Computed values

Ag3 Mo2 Ru3 (#38), under +5.4% shear between [001] and [010] by DFT (PBEsol) => average nearest-neighbor distance 2.609 angstrom, minimum first-shell distance around Ru 2.487 angstrom, first-shell Ru bond distance (max.) 3.232 angstrom
Cl6 Ru1 Ti1, two-dimensional (2D) nanosheet by AM05 => electron affinity (EA) 4.8 eV
Au1 C2 N2 Na1 (#148), ε_biax = +1% in the (0001) plane by DFT (PBEsol) => me* 0.22 m₀
anatase hafnium dioxide by SevenNet-0 (machine-learned potential) => volume per atom 14 Å³ per atom; vs observed: HfO2 (P21/c): volume 11.53 Å³/atom (diffraction)
C4 Nb2 Ta1 Ti1 (#10) by MACE-MPA-0 (machine-learned potential) => minimum optical phonon frequency ω_min at the Γ point (imaginary modes negative) 117.6 cm^-1
Ge4NH4I, sheet by DFT (r2SCAN) (remark: doubtful) => electron affinity (EA) 3.3 eV
Rh2Bi (Fm-3m) by rSCAN => average DOS within approximately ±0.2 eV of the Fermi level 0.477 states/eV per atom, mean Fermi velocity ⟨vF⟩ 6.272 10⁵ m/s
Co1 Cu1 In2 (#187), external pressure of 6 GPa by revPBE => theoretical E_gap 0.0 eV
ordered W0.5Mo0.5SSe (#187), ε_biax = +1% in the (0001) plane by r²SCAN+D3(BJ)-ATM => volume per atom 20 Å³ per atom
η-AuSn4 (#68) by DFT (r2SCAN) (remark: doubtful: it includes the strain energy of another functional's geometry) => formation enthalpy 0.0 eV/atom; vs observed: AuSn4 (η, Aea2): formation enthalpy -38.7 kJ/mol, or -0.0802 eV/atom (273 K)
Al3Cu5 (P2/m) by SevenNet-0 (machine-learned potential) => formation enthalpy -0.2 eV/atom
In4TeSe2S (P3m1) by DFT (LDA) => formation enthalpy -0.4 eV/atom